Computed values

compound  space group  case  theory  remark  result  measured
VTaCN  P-6  -  r2SCAN  -  density of states within about 0.4 eV of the Fermi energy 0.376 states/eV per atom  -
cubic perovskite yttrium orthoaluminate  Pm-3m  pressurized to 10 GPa  PBE  without LO-TO splitting  maximum zone-center phonon frequency (no LO-TO splitting) 823 cm^-1  -
Al2Ga4P3Sb3  P-4m2  P-4m2 atomic arrangement with 22% mixed pairs  PBE  -  total energy minus that of the P-4m2 configuration in which 44% of pairs are unlike -1.265 meV atom⁻¹  -
HfLa2SrO6  P21/c  -  MACE-MPA-0 (machine-learned potential)  -  lowest zone-centre optic mode frequency (negative when imaginary) 23.36 cm^-1  -
Al5BN6  P3m1  pressurized to 2.5 GPa  r2SCAN+rVV10  -  mh* (harmonic average over directions) 0.822 m_e  -
Co3Cr3B  Fd-3m  -  PBE  -  cell volume per atom 10.5 Å^3/atom  -
Ru3Nb2Ta  P4/mmm  (100) biaxial strain, ε = -1.2%  PBE  -  calculated electronic band gap 0.00 eV  -
PbFe2TiO6  R3  -0.5% biaxial strain in the (0001) plane  PBEsol  -  cell volume per atom 11.2 Å^3/atom  -
La4Y2O9  C2/m  at 5 GPa  PBEsol  -  electron band mass 1.17 m_e  -
BaK2Si4  Ima2  uniaxially strained by +2.4% along [010]  PBE0  -  calculated Eg^dir 2.465 eV  -
ordered Sn0.25Si0.75  P-4m2  at the lattice parameters of GeSi3  PBEsol  -  incompressibility 123 GPa  -
fcc copper  -  -  RPBE  -  cell volume per atom 12.4 Å^3/atom  volume = 11.60 Å³/atom (diffraction)